GGA-PBEsol run on ScAuGe [#216] finished: volume = 20 Å³ per atom [measured: ScAuGe (P63mc): volume 18.34 Å³/atom (diffraction)]
PET-OMat-S+D3(BJ) (machine-learned potential) run on MoTe4Br [P-1] finished: volume = 29 Å³ per atom
PET-OMat-S (machine-learned potential) run on silver indium telluride [#160] finished: volume = 35 Å³ per atom [measured: AgInTe2 (I-42d): volume 33.02 Å³/atom (diffraction)]
GGA-PBE run on Ga2Al3Sb5 [Cm] finished: volume = 30 Å³ per atom
GGA-PBEsol run on Pt3AuAg [#2] finished: volume = 16 Å³ per atom
GGA-PBEsol run on Y2In2AlN5 [#12] finished: volume = 12 Å³ per atom
RPBE run on V2NbB2C [P-3m1] finished: volume = 11 Å³ per atom
GGA-PBEsol run on HfCoIrSi2 [#67] finished: volume = 14 Å³ per atom
PET-OMAD-S+D3(BJ) (machine-learned potential) run on δ-GaSe [P63mc] finished: volume = 23 Å³ per atom [measured: volume 24.41 Å³/atom (diffraction)]
PET-MAD-S 1.6 (machine-learned potential) run on HgZnSeTe [#160] finished: volume = 29 Å³ per atom
r²SCAN run on SnSi3O8 [#71] finished: volume = 9 Å³ per atom
r2SCAN+D3(BJ) run on Sn2S3Se [P21/m] finished: volume = 24 Å³ per atom
GFN1-xTB (tight binding) run on Si2SnGe [P-4m2] finished: volume = 25 Å³ per atom
GGA-PBE run on cubic cadmium sulfide [#216] finished: volume = 26 Å³ per atom [measured: volume 24.81 Å³/atom (diffraction)]
GGA-PBEsol run on Ba2FeTaO6 [P4/mmm] (remark: not the ground state) finished: volume = 13 Å³ per atom
r²SCAN run on Ti2NbCo4Al5 [#6] finished: volume = 14 Å³ per atom
GGA-PBE run on chalcostibite-type copper antimony diselenide finished: volume = 25 Å³ per atom
r2SCAN+D3(BJ) run on HfPt2S6 [#162] finished: volume = 21 Å³ per atom
GGA-PBEsol run on W4Mo [#69] finished: volume = 16 Å³ per atom
PET-MAD-S 1.6 (machine-learned potential) run on Mg3S2Te [#157] finished: volume = 26 Å³ per atom
rev-vdW-DF2 run on SnPtS2Se2 [#10] finished: volume = 22 Å³ per atom
GGA-PBE run on Cu4TiS4 [#121] finished: volume = 18 Å³ per atom
PET-OMat-S (machine-learned potential) run on chalcopyrite AgInS2 [I-42d] finished: volume = 25 Å³ per atom [measured: volume 24.16 Å³/atom (diffraction)]
AM05 run on mercury telluride [#216] finished: volume = 35 Å³ per atom [measured: volume 33.85 Å³/atom (diffraction)]
PET-OMat-S (machine-learned potential) run on PtNiGeSi [#99] finished: volume = 14 Å³ per atom
LDA run on CaSnF2I2 [#99] finished: volume = 23 Å³ per atom
SevenNet-0 (machine-learned potential) run on otavite (CdCO3) [R-3c] finished: volume = 12 Å³ per atom [measured: volume 11.39 Å³/atom (diffraction)]
GGA-PBEsol run on Ag2NiSn [#129] finished: volume = 16 Å³ per atom
PW91 run on Ba2SO5 [#12] finished: volume = 18 Å³ per atom
GGA-PBEsol run on ilmenite-type magnesium metastannate [#148] finished: volume = 11 Å³ per atom
SevenNet-0 (machine-learned potential) run on Mg3AsP [#67] finished: volume = 23 Å³ per atom
PBE+U run on cuprous oxide [#224] finished: volume = 14 Å³ per atom [measured: volume 12.96 Å³/atom (diffraction)]